| crystal | symmetry | system | theory | result | experiment |
|---|---|---|---|---|---|
| Y5ZrN6 | C2/m | - | r2SCAN, Reuss's bound at 300 K | bulk modulus (Reuss bound) at 300 K calculated with r²SCAN 177.4 GPa | - |
| YCuOSe | P4/nmm | - | HSE | mean atomic volume 16.5 Å3/atom | - |
| ordered CdTe0.25S0.75 | P-43m | - | a fit to the RPA's screening (on r2SCAN's bands) | inverse screening length 1.20 Å⁻¹ | - |
| SrBi2Te4 | R-3m | - | HSE | calculated band-gap energy 1.27 eV | - |
| Ho2Mg | Cmcm | (010) surface | r2SCAN+rVV10 | E_surf 1.08 J m⁻² | - |
| ZnBe2S3 | Fdd2 | - | DD-RSH-CAM with spin-orbit coupling | calculated band-gap energy 4.68 eV | - |
| Hf2Sn (012) surface | Pnma | - | r2SCAN+rVV10 | vacuum work function 4.12 eV | - |
| SiNCl (010) surface | Pca2_1 | - | r2SCAN+rVV10 | IP 7.70 eV | - |
| PtVO4 | I4_1md | - | r²SCAN | density 8.29 g/cm3; E_hull (compound itself excluded from the hull) 29 meV atom⁻¹; cohesive energy per atom 5.25 eV/atom | - |
| MgPt3Ga3 | R-3 | - | r²SCAN | r2SCAN electron-phonon resistivity at 300 K in the lowest-resistivity direction 25.29 μΩ-cm | - |
| HgZnS2 | R3m | - | HSE06+D3 | mean atomic volume 21.9 Å3/atom | - |
| KScS2 | R-3m | - | r2SCAN+rVV10, without spin-orbit coupling, at 300 K | electron density-of-states effective mass 1.88 m₀; hole density-of-states effective mass 1.54 m₀ | - |
| ZnGeAsP | I2_12_12_1 | - | r²SCAN | shear modulus G 49 GPa; Young's modulus 122 GPa | - |
| CaNiIn4 (150) surface | Cmcm | no spin | r²SCAN | vacuum work function 3.86 eV | - |
| InTa3O9 | P2_1/m | - | BSE on r2SCAN | X-ray linear dichroism (XLD) at the oxygen K edge 2.37 Mb; energy of the first O K-edge peak below the conduction band minimum (BSE) 0.4 eV | - |
| ordered CuAlSe0.5S1.5 | C2 | - | r2SCANh | calculated band-gap energy 2.77 eV | - |
| zinc-blende boron arsenide | - | - | G0W0 with spin-orbit coupling | calculated band-gap energy 2.00 eV | band gap = 1.83 eV (zincblende, single crystal, UV-Vis transmission) |
| Fe2Ni3 | C2/m | - | r²SCAN | net magnetization 1.59 μB per atom | Fe0.4Ni0.6 (alloy, Fm-3m): saturation moment per atom = 1.5 μB (magnetisation) |
| TbV4Fe8 | I4/mmm | - | r²SCAN | mean atomic volume 13.6 Å3/atom | - |
| MgZn4Se5 | I-4 | (210) surface | r2SCAN+rVV10 | IP 6.07 eV | - |
| Fe2Co3Si (0001) surface | P-3m1 | - | r²SCAN | E_surf 2.63 J m⁻² | - |
| MAX-phase niobium gallium carbide | - | - | r²SCAN | r²SCAN fraction of the positive part of CTE(300 K) compensated by modes with γi < 0 0.00 %; direction-averaged CLTE at 300 K (full QHA with r2SCAN) 7.1 10⁻⁶/K | - |
| Mg2ZrSn | P4/nmm | - | r²SCAN | density 4.64 g/cm3; E_hull (compound itself excluded from the hull) 172 meV atom⁻¹; cohesive energy per atom 3.25 eV/atom; electronic DOS g(EF) 0.49 per eV per atom | - |
| MgIn2Te4 | I-4 | - | r²SCAN | bulk modulus K 25 GPa | - |